DFT results

HSE06 predicts that Mg<sub>2</sub>PbH<sub>6</sub> (space group P4/mmm, no. 123) has a calculated smallest direct gap of 3.651 eV.
HISS predicts that AgBa<sub>2</sub>AsO<sub>6</sub> (space group I4/m, no. 87) has a calculated smallest direct gap of 2.360 eV and a hole mass (harmonic mean over directions) of 1.579 m_e.
SCAN0 predicts that Ga<sub>2</sub>In<sub>2</sub>S<sub>5</sub>Se (space group C2, no. 5) (-1.5% uniaxial strain along [100]) has a calculated smallest direct gap of 2.047 eV.
HSE12 predicts that Ge<sub>5</sub>SSe<sub>3</sub>Te (space group R3m, no. 160) has a calculated smallest direct gap of 1.098 eV.
HSE06 gives Sr<sub>3</sub>BaS<sub>4</sub> (space group P4/mmm, no. 123) (at 2 GPa) a calculated smallest direct gap of 3.207 eV.
DD-RSH-CAM predicts that SnInBaH (space group P3m1, no. 156) has a calculated smallest direct gap of 0.644 eV.
HSE06+D3(BJ) gives InGaSSe (space group Cm) a calculated smallest direct gap of 2.388 eV.
PBEsol gives SnSi<sub>7</sub> (space group Pmm2, no. 25) (at 1 GPa) a calculated smallest direct gap of 0.257 eV.
DD-RSH-CAM gives Al<sub>5</sub>InSb<sub>6</sub> (space group C222, no. 21) a calculated smallest direct gap of 1.670 eV.
HSEsol predicts that AgCaSCl (space group R-3m, no. 166) (on the lattice of CaAgSeCl) has a calculated smallest direct gap of 2.779 eV.
r²SCAN+D3(BJ)-ATM gives BiCdSrF (space group P4/nmm, no. 129) (-2% uniaxial strain along [110]) a calculated smallest direct gap of 0.881 eV.
CAM-B3LYP gives alpha-Si3N4 (space group P31c) (+6.75% shear strain between [0001] and [11-20]) a calculated smallest direct gap of 9.339 eV. When unstrained Si3N4 (P31c) is measured, the optical gap is 5.6 eV (powder, diffuse reflectance edge).
WC predicts that KCs<sub>2</sub>SbF<sub>6</sub> (space group Fm-3m, no. 225) has a calculated smallest direct gap of 4.184 eV.
HISS+SOC gives Na3AuI2 (space group I4/mmm) a calculated smallest direct gap of 3.269 eV, a hole mass (harmonic mean over directions) of 1.026 m_e, a shear modulus (Hill average) of 8.74 GPa, a Young's modulus (Hill average) of 22.33 GPa, an elastic constant C11 of 28.28 GPa and an elastic constant C12 of 15.45 GPa.
HSE06 predicts that YMg<sub>2</sub>SbO<sub>6</sub> (space group R-3, no. 148) (on the lattice of Mg2BiSbO6) has a calculated smallest direct gap of 5.364 eV.
r²SCAN+D3(BJ)-ATM predicts that TiPt2S3Se3 (space group Cm) (-1.5% biaxial strain in the (001) plane) has a calculated smallest direct gap of 0.652 eV.
HSE06 predicts that LaBaBS<sub>4</sub> (space group C2/m, no. 12) has a calculated smallest direct gap of 2.993 eV.
HISS gives TiO2-II (space group Pbcn) (+2.4% uniaxial strain along [010]) a calculated smallest direct gap of 4.950 eV. Experiment gives unstrained TiO2 (anatase, I41/amd) a smallest direct gap of 3.5 eV.
PBEsol gives CsVOBr3Cl (space group P1) a calculated smallest direct gap of 0.849 eV.
r²SCAN+D3(BJ) predicts that scandium(III) iodide (space group R-3, no. 148) (-3% biaxial strain in the (0001) plane) has a calculated smallest direct gap of 2.440 eV.
OFR2 predicts that AlIrHfSr (space group F-43m, no. 216) has a calculated smallest direct gap of 1.349 eV.
HSE06 predicts that B<sub>2</sub>PAs (space group I-42d, no. 122) (-4.5% uniaxial strain along [110]) has a calculated smallest direct gap of 1.494 eV.
r²SCAN predicts that Au2Al2SSe3 (space group C2) has a calculated smallest direct gap of 2.559 eV.
QSGW predicts that PbSr<sub>3</sub>Se<sub>4</sub> (space group Pmmm, no. 47) has a calculated smallest direct gap of 3.345 eV.